Calculated properties

| formula | space group | functional | volume per atom [Å³/atom] | observed |
|---|---|---|---|---|
| tetragonal CdMoTeO6 | P-42_1m | r²SCAN+D4 | 14.0 | volume 14.05 Å³/atom (diffraction) |
| triclinic Ag2HgSnTeSe3 | P1 | r²SCANh | 29.5 | - |
| Mg2GaSbO6 | R3 | r2SCAN | 10.4 | - |
| monoclinic LiCa2Nb3O10 | P2_1/c | HSE06 | 12.9 | - |
| orthorhombic NbSiO4 | Pmmn | HSE06 | 11.6 | - |
| LiMgPtSn | F-43m | r²SCAN+rVV10 | 16.5 | volume 16.36 Å³/atom (diffraction) |
| triclinic Ca3Ru2O9 | P-1 | r2SCAN | 13.2 | - |
| tetragonal Zn2GeSe4 | I-4 | r²SCAN+rVV10 | 23.4 | - |
| triclinic WAs14O24 | P1 | r²SCANh | 17.2 | - |
| monoclinic ZnN2H4Te | P2_1 | r²SCAN+D4 | 12.9 | volume 13.15 Å³/atom (293 K, diffraction) |
| trigonal CdNi2F6 | P-31m | r²SCAN+U | 12.4 | - |
| rhombohedral Ba3Ir2O9 | R-3c | r2SCAN | 14.6 | - |